| Crystal | Space group | Functional | Result | measured |
|---|---|---|---|---|
| RbWMo2S3 | Pm | r²SCAN+rVV10 | signed distance to the hull of all other phases (positive above) 21 meV per atom; Fermi-level density of states 0.03 per eV per atom | - |
| AgF | #15 | r²SCAN | atomic volume 14.3 A^3/atom | AgF (Fm-3m): volume 14.89 Å³/atom (diffraction) |
| Mn₃Ni₄Be₂Bi | #129 | r²SCAN+rVV10 | mass per unit volume 8.01 g/cm^3; cohesive energy Ec 4.28 eV atom⁻¹; Fermi-level density of states 0.32 per eV per atom | - |
| PbCuO₂ | #74 | r²SCAN | largest local moment 0.54 μB; magnetisation μ0M 0.00 T; FM stabilisation energy against the most favourable competing order -80 meV per magnetic atom | - |